Q: What does GW (G0W0 from r²SCAN) give for Pd2Sc23Ga7O48 (space group P1, triclinic) (start: r²SCAN)?
A: The theoretical band gap is 3.09 eV.

Q: What does r²SCAN+D4 give for SbTe2 (space group C2/m, monoclinic)?
A: The barrier to sliding is 2.26 meV/Å² and the barrier to sliding, at the harder gap if there are two is 2.26 meV/Å².

Q: What does r²SCAN give for the (20-25) surface of Ta5CN4 (space group P-6m2, hexagonal)?
A: The surface energy is 3.02 J/m2.

Q: What does r²SCAN give for K2BeH4 (space group Pnma, orthorhombic)?
A: The density is 1.51 g/cm³, the energy above competing phases is -38 meV/atom and the cohesive energy is 2.50 eV/atom.

Q: What does r²SCAN give for an Ag interstitial defect (Ag_i) in germanium dioxide (GeO2) (space group Cm, monoclinic)?
A: The volume that one added Ag atom takes up is 24.2 Å³ and the change of the cell's net moment with one Ag atom added is 0.00 μB.

Q: What does r²SCAN give for Ca16Pt7 (space group Fm-3m)?
A: The density is 4.91 g/cm³, the energy above competing phases is 66 meV/atom, the cohesive energy is 3.89 eV/atom and the states at Fermi level is 0.46 per eV per atom.

Task: estimate the HSE06+D3 result for Rb11SbTe4 (space group I4/m, tetragonal).
Answer: net moment 0.00 μB/atom

Q: What does r²SCAN give for Hf10C6As5 (space group P2/m, monoclinic)?
A: The net moment is 0.00 μB/atom.

Q: What does HSE06 give for Al2Cr4O9 (space group P-3c1)?
A: The net moment is 0.00 μB/atom.

Task: estimate the r²SCAN result for ZrFeAl (space group Imma, orthorhombic).
Answer: mean energy of a set of vacancies 2.61 eV

Q: What does DD-RSH-CAM give for dry ice (carbon dioxide)?
A: The theoretical band gap is 12.47 eV.

Task: estimate the r²SCAN result for Pb3SnO5 (space group Pmc21, orthorhombic).
Answer: electronic permittivity 5.45, lowest optical vibration at Γ 26 cm⁻¹ and highest vibration at Γ, with the longitudinal shift 669 cm⁻¹

Q: What does HSE06 give for Zn4NiS5 (space group I-4, tetragonal)?
A: The volume is 19.7 Å³/atom.

Q: What does r²SCAN give for Mg7Hg8TcSe8S8 (space group R3m, rhombohedral)?
A: The density is 5.49 g/cm³, the energy above competing phases is 147 meV/atom and the cohesive energy is 2.82 eV/atom.

When GdGa2 (P6/mmm) is measured, the formation enthalpy is -218.4 kJ/mol (high-temperature direct synthesis calorimetry).
Task: estimate the r²SCAN result for GdGa2 (space group P6/mmm).
Answer: energy of formation -0.74 eV/atom

Q: What does r²SCAN give for the (112) surface of ScTiRu4AlSi (space group P4/mmm, tetragonal)?
A: The surface energy is 2.21 J/m2.